Calculated properties

formula, space group, system, method, remark, result, lab value
Cr1 P8 V1, "C2, #5", -, PBEsol, -, average volume per atom 15.0 Å^3/atom, -
Bi1 Sb1 Sn1 Te4, -, "two-dimensional crystal, in-plane uniaxial ε = +3%, ⊥ shortest lattice translation, other dimensions kept constant", LDA, -, computed bandgap energy 0.45 eV, -
Sn4SSe3, Pm, at 2 GPa, HSE06@PBE, -, computed bandgap energy 0.84 eV, "Sn4SSe3 (alloy, Pnma) at ambient pressure: band gap = 0.94 eV (300 K)"
ordered In₀.₈Al₀.₂P, "R3m, #160", -, PBEsol, -, average volume per atom 24.7 Å^3/atom, -
Hg1 Se1 Sn1 Te1, "Pm, #6", +1.6% biaxial strain parallel to (100), rVV10, "doubtful: the k-mesh, or the interpolation on it, may be too coarse", density of electronic states g(E) within roughly 0.2 eV on either side of the Fermi level 0.435 states/eV per atom, -
Au1 C2 N2 Na1, "R3̄, #148", +1% biaxial strain parallel to (0001), r2SCAN, -, conduction-band effective mass 0.28 m0, -
Mn3AlC, Pm-3m, -, r2SCAN+rVV10, -, computed bandgap energy 0.00 eV, -
Cd1 Cl8 Li6, "Fm3̄m, #225", -, r2SCAN, -, average volume per atom 18.6 Å^3/atom, -
Hg4 Pb1 S5, "Imm2, #44", +2% biaxial strain parallel to (100), PET-OMat-S (machine-learned potential), -, average volume per atom 29.2 Å^3/atom, -
Ba₂LuTaO₆ (barium lutetium tantalate), "Fm3̄m, #225", -, PBEsol, -, low-frequency dielectric constant 49.3, -
TaMoN2, P-3m1, -, MACE-MPA-0 (machine-learned potential), without LO-TO splitting, top zone-centre optical mode 533 cm^-1, -
Ba3 O5 Ti1, "I4/mcm, #140", -1% biaxial strain parallel to (110), rigid-ion Morse (force field), -, energy difference ΔE with respect to the unstrained lattice 1.312 meV atom⁻¹; ⟨σ_∥⟩ (tension positive) -1.193 GPa, -
FeSi (iron monosilicide), "Fm3̄m, #225", -, r2SCAN, not the ground state, density of electronic states g(E) within roughly 0.2 eV on either side of the Fermi level 1.018 states/eV per atom; average band velocity magnitude at E_F 4.585 10⁵ m/s; spin polarisation in the vicinity of the Fermi level -49.02 %; maximum local spin moment 2.114 Bohr magnetons, -
Al2 O6 Sc1 Y1, "Imm2, #44", -, PBE, -, average volume per atom 10.1 Å^3/atom, -
Pt2 Se6 V1, -, two-dimensional crystal, PBEsol, -, total magnetic moment per atom 0.12 μB per atom, -
C5 Ta3 Zr2, "C2/m, #12", +0.75% biaxial strain parallel to (001), MACE-MPA-0 (machine-learned potential), -, average volume per atom 12.0 Å^3/atom, -
wurtzite MgSe, P63mc, -, PBE0@PBE, -, computed bandgap energy 4.27 eV, "MgSe (zinc blende, F-43m): band gap = 4.05 eV (300 K)"
Sr2ZrRuO6, I4/m, -1% uniaxial strain along [001], PBE, -, density of electronic states g(E) within roughly 0.2 eV on either side of the Fermi level 0.270 states/eV per atom; spin polarisation in the vicinity of the Fermi level -98.39 %; maximum local spin moment 1.408 Bohr magnetons; energy difference ΔE with respect to the unstrained lattice 1.220 meV atom⁻¹; applied uniaxial stress (σ > 0 for tension) -2.924 GPa, -
Ag1 In2 Li1 Se4, "I4̄, #82", -, PET-OMAD-S (machine-learned potential), -, average volume per atom 26.5 Å^3/atom, -
Ga (gallium), "Cmce, #64", -, PBEsol, doubtful, length of lattice vector b 7.646 Å, "a = 4.521, b = 7.662, c = 4.527 Å (293 K, on the paper's own axes)"
PbOS, P4/nmm, -, PBE+D3(BJ), -, density of electronic states g(E) within roughly 0.2 eV on either side of the Fermi level 0.722 states/eV per atom, -
CeOCl (cerium oxychloride), "P4/nmm, #129", -, PBE, -, total magnetic moment per atom 0.33 μB per atom, -
PtSi (platinum silicide), "Pm3̄m, #221", -, r2SCAN, -, average volume per atom 14.3 Å^3/atom, PtSi (Pnma): volume = 14.79 Å³/atom (diffraction)
Ge1 O6 Si2, "C222, #21", -2% biaxial strain parallel to (001), PET-OMAD-S (machine-learned potential), -, average volume per atom 14.4 Å^3/atom, -